GaAl3As4 (space group Amm2, #38), +2.4% biaxial strain in the (100) plane | PBEsol | mean atomic volume: 24 A^3/atom
RuCo2Cu (space group Cm), -3% biaxial strain in the (100) plane | PBE | calculated VBM–CBM gap: 0.0 eV
RuCoNi2 (space group C2/m, #12) | PBE | mean atomic volume: 12 A^3/atom
KTiHf2O6 (space group Fm-3m, #225) | PBE | average DOS within approximately ±0.2 eV of the Fermi level: 0.351 states/eV per atom | spin polarization near the Fermi level: 94.64 % | Hill shear modulus: 80.90 GPa | Young's modulus (Voigt–Reuss–Hill average): 207.3 GPa | elastic stiffness constant C11: 344.4 GPa | elastic stiffness constant C12: 64.41 GPa
Y3Hf3CoHg2 (space group Amm2), -0.8% uniaxial strain along [010] | PBE | average DOS within approximately ±0.2 eV of the Fermi level: 1.264 states/eV per atom
hafnium germanate (HfGeO4) (space group Cmmm, #65) | LDA | formation energy from the elements: -2.9 eV per atom
Sr2ScNbO6 (space group Pmm2, #25), on the lattice of Ba2ScNbO6 | rSCAN (remark: doubtful) | hole effective mass (harmonic mean over directions): 1.548 m0
Pb3Ge7C2 (space group Cm, #8) | PET-OMAD-S (machine-learned potential) | bulk modulus K: 49 GPa
NaAlHf2O6 (space group P4/mmm, #123) | PBEsol | formation energy from the elements: -2.5 eV per atom
Ta2V3CN4 (space group P3m1, #156), on the lattice of Ta2Nb3CN4 | PBE | average nearest-neighbor distance ⟨dNN⟩: 2.207 Å | V-site bond length averaged over the 6 nearest neighbours: 2.208 Å
Ga2AlN3 (space group P3m1, #156), -0.8% biaxial strain in the (10-10) plane | HSE06@PBE | calculated VBM–CBM gap: 3.8 eV; vs measured: Ga2AlN3 (alloy, P63mc): band gap 4.09 eV (film, photoluminescence peak)
Ba3Pb2O7 (space group I4/mmm, #139) | LAK (remark: doubtful) | hole effective mass (harmonic mean over directions): 2.485 m0
In2O3 (space group Pbcn) | PBE | calculated VBM–CBM gap: 1.0 eV; vs measured: In2O3 (Ia-3): optical gap 3.75 eV (direct, undoped)
WMo6CrN8 (space group Pm, #6) | LDA | unit-cell edge length a: 4.848 Å | b-axis lattice constant: 2.799 Å | unit-cell edge length c: 11.17 Å | calculated density: 10.12 g/cc | average nearest-neighbor distance ⟨dNN⟩: 2.105 Å | β angle of the conventional unit cell: 90.03 deg
WMoTe4, 2D sheet | HSE06@PBE | calculated VBM–CBM gap: 1.5 eV
Au3In2Sn3 (space group Pm), -1.2% biaxial strain in the (010) plane | PBE | distance from Sn to its farthest first-shell neighbor: 3.287 Å
WMoSe4 (space group P-6m2, #187), -2% biaxial strain in the (0001) plane | rev-vdW-DF2 | mean atomic volume: 20 A^3/atom
TaPtAs2Br2 (space group Pm, #6) | LDA (remark: doubtful: it includes the strain energy of another functional's geometry) | formation energy from the elements: -0.4 eV per atom
FeNiO3 (space group R-3, #148) | PBE | mean atomic volume: 9 A^3/atom
ZrNb3Si4 (space group Pmmm, #47) | PET-OMat-S (machine-learned potential) (remark: without LO-TO splitting) | ω_max(Γ): 389 cm^-1
Ba2MnHgS4 (space group P4/mmm), +1.5% shear strain between [100] and [001] | revPBE | total magnetic moment per atom: 0.5 μB per atom
LuPb2NbO6 (space group P4/mmm, #123) | PBEsol | calculated VBM–CBM gap: 0.5 eV
YSc2N3 (space group P4/mmm, #123), -0.75% biaxial strain in the (100) plane | SCAN | calculated smallest valence-to-conduction band gap at the same k-point: 0.259 eV
Sc6Se2Te7 (space group C2/m, #12) | HSE06 | calculated VBM–CBM gap: 1.4 eV